Simulation summary

- BaSrCdSb2 (space group Cmc21, orthorhombic): r2SCAN, of the electrons alone, at long wavelengths Δn 0.126, refraction index 3.190
- Tl3InCl4 (space group R-3m, rhombohedral): r2SCAN, of the electrons alone, at long wavelengths Δn 0.003, refraction index 2.340
- TaNbO5 (space group Cm, monoclinic): r2SCAN, of the electrons alone Δn 0.164, refraction index 2.170
- CdThSe3 (space group Cmcm, orthorhombic): r2SCAN, of the electrons alone, at long wavelengths Δn 0.144, refraction index 2.988
- KAsF6 (space group R3m, rhombohedral): r2SCAN, of the electrons alone, at long wavelengths Δn 0.021, refraction index 1.343
- ZnGeClF3 (space group Pmn21): r2SCAN, of the electrons alone, at long wavelengths Δn 0.108, refraction index 1.621
- KH2ClF6 (space group C2/m, monoclinic): HSE06, of the electrons alone, at long wavelengths Δn 0.188, refraction index 1.330
- calcite LuBO3: HSE06, of the electrons alone, at long wavelengths Δn 0.075, refraction index 1.761
- BaI2 (space group P-62m): r2SCAN, of the electrons alone, at long wavelengths Δn 0.031, refraction index 2.035
- Mg(ClO2)2 (space group C2/c, monoclinic): r2SCAN, of the electrons alone Δn 0.291, refraction index 1.666
- LaO(ClO2) (space group Pcca, orthorhombic): r2SCAN, of the electrons alone, at long wavelengths Δn 0.102, refraction index 1.894
- CsBS2 (space group I4/mcm): r2SCAN, of the electrons alone, at long wavelengths Δn 0.189, refraction index 1.722
- La3SbO6 (space group Cmc21, orthorhombic): HSE06, of the electrons alone, at long wavelengths Δn 0.036, refraction index 2.006
- B-Nb2O5: HSE06, of the electrons alone, at long wavelengths Δn 0.244, refraction index 2.256 [measured: refractive index = 2.64 (B, at 632.8 nm)]
- KBiF6 (space group Ia-3, cubic): r2SCAN, of the electrons alone, at long wavelengths Δn 0.000, refraction index 1.464
- tetragonal BiOBr: r2SCAN, of the electrons alone, at long wavelengths Δn 0.385, refraction index 2.436 [measured: BiOBr (layered BiOBr, P4/nmm): refractive index = 2.2 (nanostructure, at 1550 nm, in the basal plane, spectral ellipsometry)]
- PbI2 (space group Fd-3m, cubic): r2SCAN, of the electrons alone Δn 0.000, refraction index 2.319 [measured: PbI2 (P-3m1): refractive index = 2.7]
- cubic RbMgF3: HSE06, of the electrons alone, at long wavelengths Δn 0.000, refraction index 1.450
- LiTiNiGa (space group F-43m, cubic): r2SCAN, of the electrons alone, at long wavelengths Δn 0.000, refraction index 4.710
- Cs2NaNbS4 (space group I-42m): r2SCAN, of the electrons alone, at long wavelengths Δn 0.011, refraction index 1.949
- Na3LuF6 (space group Cm): r2SCAN, of the electrons alone, at long wavelengths Δn 0.022, refraction index 1.427
- Lu2WMoN6 (space group Pc): r2SCAN, of the electrons alone, at long wavelengths Δn 0.186, refraction index 3.464
- NaAs4O6I (space group P6/mmm, hexagonal): r2SCAN, of the electrons alone, at long wavelengths Δn 0.391, refraction index 2.020
- TlI2 (space group P-1, triclinic): r2SCAN, of the electrons alone, at long wavelengths Δn 1.775, refraction index 2.880